Computed values

Cd4S3Te (Pm, No. 6) was studied in HSE06 hybrid DFT, where its highest phonon frequency at q = 0 for the cell used in the calculation equals 280.5 1/cm.
Within DFT-LDA, TaSi2C3 (P3m1, No. 156) is found to have a volume of 11 A^3/atom.
Within GFN1-xTB (tight binding), GeSi7 (P-4m2, No. 115) (under biaxial strain of +1.5% in the (001) plane) is found to have a volume of 23 A^3/atom.
Experiment gives unstrained Sn (I41/amd) an electron–phonon coupling constant of 0.69 (by McMillan's formula, from measured Tc with mu*=0.1 and mean phonon frequency 110 K). white tin (tin) (uniaxial strain ε = +3% along [110]) was studied in DFT (PBEsol), where its λ_ep equals 0.803 and its electron MFP at 300 K equals 8.570 nm.
the rubidium beryllium antimonide RbBeSb (P-6m2, No. 187) was studied in HSE06 hybrid DFT (remark: doubtful: it includes the strain energy of another functional's geometry), where its formation energy equals -0.3 eV atom⁻¹.
NbFePt2 intermetallic (P4/mmm, No. 123) was studied in PET-OMat-S (machine-learned potential) (remark: without LO-TO splitting), where its maximum zone-center phonon frequency (no LO-TO splitting) equals 199 1/cm.
Within r2SCAN meta-GGA, In2Al2AsSb3 (P-4m2, No. 115) is found to have a direction-averaged hole mass m_h (harmonic mean) of 0.111 m₀, a G_H of 28.41 GPa, an E_Hill of 72.34 GPa, an elastic stiffness constant C11 of 97.66 GPa and an elastic stiffness constant C12 of 23.05 GPa.
Within GAM, In6P3Sb2As (C2/m) is found to have a volume of 26 A^3/atom.
the calcium zinc oxide CaZn7O8 (P3m1, No. 156) (+2.25% biaxial strain in (10-10), no Poisson relaxation) was studied in PBE0, where its computed E_g equals 3.4 eV.
Within DFT-LDA, the strontium zinc oxide Sr4ZnO5 (I4, No. 79) (remark: doubtful) is found to have a direction-averaged hole mass m_h (harmonic mean) of 1.437 m₀.
Within HISS, Ti2TaS5Se (P3m1, No. 156) is found to have a N(E) within ~0.2 eV of E_F of 0.244 states/eV per atom.
CaTlSbI4Br2 (C2, No. 5) was studied in TASK, where its electron effective mass m* equals 0.97 m₀.
Within DFT-LDA, BeAl2Te3Se (P1, No. 1) is found to have a volume of 26 A^3/atom.
the strontium magnesium oxide SrMgO4 (C2, No. 5) was studied in HSE06 hybrid DFT, where its computed E_g equals 4.9 eV.
Ac4Se3STe2 (Cm) was studied in r2SCAN meta-GGA, where its computed E_g equals 2.4 eV.
Experimentally, V2O5 (Pmmn) at ambient pressure has an optical gap of 2.31 eV (powder, diffuse reflectance). vanadium(V) oxide (V2O5) (P-1, No. 2) (at a pressure of 6 GPa) was studied in evGW0@r2SCAN, where its computed E_g equals 3.4 eV.
Within MS1, Ag2HgGeTeSSe2 (P1, No. 1) is found to have a formation energy of -0.2 eV atom⁻¹.
Ti3Mg2 (R-3m) (-2.4% biaxial strain in the (0001) plane, other dimensions held) was studied in r2SCAN meta-GGA (remark: without LO-TO splitting), where its maximum zone-center phonon frequency (no LO-TO splitting) equals 323 1/cm.
NbNi2In intermetallic (Fm-3m, No. 225) was studied in DFT (PBEsol), where its Debye temperature Θ_D from the average sound velocity equals 332.0 K.
Within r2SCAN+rVV10, the nickel zinc arsenide NiZnAs (F-43m, No. 216) is found to have a formation energy of -0.3 eV atom⁻¹.
Within DFT (PBEsol), the scandium thallium indium chloride ScTl2InCl6 (R3, No. 146) is found to have an elastic stiffness constant C13 of 15.46 GPa, an elastic stiffness constant C33 of 12.77 GPa, an elastic stiffness constant C44 of 7.17 GPa, a Poisson's ratio ν_H in the Hill approximation of 0.386, a v_L (polycrystal) of 2.261 km s⁻¹ and an aggregate shear-wave velocity V_S of 0.974 km s⁻¹.
Ga4SSe3Te2 (R3m, No. 160) was studied in rVV10, where its formation energy equals -0.3 eV atom⁻¹.
Within rVV10, the hafnium zirconium chloride HfZrCl4 (Pm, No. 6) is found to have a volume of 22 A^3/atom.
Sc2CSb (P6_3/mmc, No. 194) was studied in DFT (PBEsol), where its bulk modulus equals 106 GPa.